| Formula | Space group | Case | Functional | Remark | Highest zone-center phonon [cm-1] | expt. |
|---|---|---|---|---|---|---|
| hcp cobalt | - | -2% [1$\bar{1}$00] uniaxial strain | r²SCAN | doubtful: the result may have an error that comes from the set-up or the analysis; without LO-TO splitting | 144 | - |
| tetragonal intermetallic NiAu | P4/nmm | at 6 GPa | r²SCAN | without LO-TO splitting | 257 | - |
| tetragonal magnesium mercury oxide (MgHg$_3$O$_4$) | I4/mmm | - | MACE-MPA-0 (machine-learned potential) | without LO-TO splitting | 393 | - |
| wolframite-type scandium tantalate | - | -2% [100] uniaxial strain | GGA-PBEsol | without LO-TO splitting | 823 | - |
| chalcopyrite copper aluminum diselenide | - | +2.25% [110] uniaxial strain | PET-OMat-S (machine-learned potential) | without LO-TO splitting | 345 | - |
| La3In2 | Immm | - | PET-OMat-S (machine-learned potential) | without LO-TO splitting | 142 | - |
| h-boron nitride | - | under +2.4% shear between [11$\bar{2}$0] and [0001] | GFN1-xTB (tight binding) | doubtful: differences from other cells or methods may come from unequal k-meshes, smearings or other settings; without LO-TO splitting | 1255 | unstrained BN (hexagonal, AA' stacking, P63/mmc): highest zone-centre phonon 1367 cm⁻¹ (infrared spectroscopy) |
| Al7N2P4As | R3m | - | GGA-PBEsol | without LO-TO splitting | 708 | - |
| Ti2RhPtSi2 | P-6m2 | - | HSE | without LO-TO splitting | 353 | - |
| rhombohedral Cd$_7$S$_2$Se$_2$Te$_3$ | R3m | cell parameters taken from Hg$_7$S$_2$Se$_2$Te$_3$ | GGA-PBEsol | without LO-TO splitting | 265 | - |
| tetragonal diniobium nitride (Nb$_2$N) | P4$_2$/mnm | - | GGA-PBEsol | without LO-TO splitting | 626 | - |
| Ga4AlAs3Sb2 | R3m | +2.4% biaxial strain in the (10-10) plane, other dimensions held | r²SCAN | without LO-TO splitting | 344 | - |
| tetragonal intermetallic FeCo$_4$Ga$_3$ | P4/mmm | - | MACE-MPA-0 (machine-learned potential) | without LO-TO splitting | 229 | - |
| tetragonal LaCu$_2$BiO$_2$Se$_2$ | P4mm | (100) plane strained biaxially by +1% | MACE-MPA-0 (machine-learned potential) | without LO-TO splitting | 374 | - |
| CdZn2As2 | R-3m | - | r2SCAN+rVV10 | without LO-TO splitting | 223 | - |
| rhombohedral Ti$_3$Si$_4$C$_7$ | R3m | (10$\bar{1}$0) plane strained biaxially by -2% | r²SCAN | without LO-TO splitting | 904 | - |
| trigonal lanthanum iridium cobalt oxide (LaIrCoO$_6$) | P312 | - | MACE-MPA-0 (machine-learned potential) | without LO-TO splitting | 618 | - |
| BaSi2 | P4332 | +1% uniaxial strain along [001] | HSE | without LO-TO splitting | 365 | BaSi2 (orthorhombic, Pnma): highest zone-centre phonon 486 cm⁻¹ (film, Raman microscopy) |
| Nb5In | P4/mmm | +3.6% biaxial strain in the (001) plane | r²SCAN | without LO-TO splitting | 223 | - |
| cubic Cs$_6$OTe$_2$ | Fm$\bar{3}$m | - | r²SCAN | without LO-TO splitting | 246 | - |
| rhombohedral gold gallium sulfide (AuGaS$_2$) | R$\bar{3}$m | - | r²SCAN | without LO-TO splitting | 441 | - |
| rhombohedral LaHBr$_2$ | R3m | cell parameters taken from LaHCl$_2$ | rVV10 | without LO-TO splitting | 1062 | - |
| orthorhombic intermetallic YZrZn$_2$ | Amm2 | - | PET-MAD-S 1.6 (machine-learned potential) | without LO-TO splitting | 204 | - |
| hexagonal barium zinc silicide (Ba$_2$Zn$_3$Si) | P$\bar{6}$m2 | - | GGA-PBEsol | without LO-TO splitting | 260 | - |
| gray tin (tin) | - | - | GGA-PBEsol | without LO-TO splitting | 182 | Sn (alpha (diamond cubic), Fd-3m): highest zone-centre phonon 196.7 cm⁻¹ (film, 300 K, Raman mapping) |
| orthorhombic zirconium selenide (ZrSe$_5$) | Cmcm | -1.6% [001] uniaxial strain | rVV10 | without LO-TO splitting | 282 | - |
| 1T-silicon ditelluride | - | +2% [11$\bar{2}$0] uniaxial strain | BEEF-vdW | without LO-TO splitting | 295 | - |
| tetragonal molybdenum digermanide | - | -1.6% [001] uniaxial strain | r²SCAN | without LO-TO splitting | 277 | - |
| hexagonal CSi$_3$ | P$\bar{6}$m2 | (0001) plane strained biaxially by +0.75% | r²SCAN | without LO-TO splitting | 756 | - |
| NiAs-type IrSn | - | (11$\bar{2}$0) plane strained biaxially by +1% | optB88-vdW | without LO-TO splitting | 164 | - |
| rhombohedral indium aluminum nitride (InAl$_6$N$_7$) | R3m | +1% [0001] uniaxial strain | r²SCAN | without LO-TO splitting | 874 | - |
| SrIrAs | P63/mmc | - | HSE | without LO-TO splitting | 244 | - |